Calculated properties

trigonal Al2BPAs2 (P3m1, #156), P = 12 GPa
functional: PET-MAD-S 1.6 (machine-learned potential)
V/N: 17.0 Å3/atom

orthorhombic MgZr3N (Pmmm, #47), uniaxial strain ε = -3.6% along [100]
functional: HISS
V/N: 18.5 Å3/atom

monoclinic CuAlSSe (Cc, #9)
functional: r²SCAN
V/N: 19.9 Å3/atom

monoclinic Al4SnO8 (C2/m, #12)
functional: SevenNet-l3i5 (machine-learned potential)
V/N: 10.9 Å3/atom

monoclinic Te3SeO8 (C2, #5), P = 2 GPa
functional: PBEsol
V/N: 13.8 Å3/atom
experiment: Te3SeO8 (P-1) at ambient pressure: volume = 14.64 Å³/atom (diffraction)

Al (Fm-3m)
functional: PBEsol
V/N: 16.2 Å3/atom
experiment: volume = 16.41 Å³/atom (diffraction)

tetragonal TiMo2Sb (P4_2/mmc, #131)
functional: PBEsol
V/N: 16.2 Å3/atom

rhombohedral KZn2BO3Cl2 (R32, #155)
functional: PBE0
V/N: 21.1 Å3/atom

NiAs-type CrSe (P63/mmc)
functional: HSE06
remark: not the ground state
V/N: 19.3 Å3/atom
experiment: volume = 17.97 Å³/atom (diffraction)

CdHg2S2Se (R3m)
functional: PBEsol
V/N: 26.3 Å3/atom

B1 sodium bromide
functional: PET-MAD-S 1.6 (machine-learned potential)
V/N: 26.3 Å3/atom
experiment: volume = 26.65 Å³/atom (305 K, diffraction)

orthorhombic Cu2GeS2Te (Imm2, #44), P = 12 GPa
functional: LDA
V/N: 17.7 Å3/atom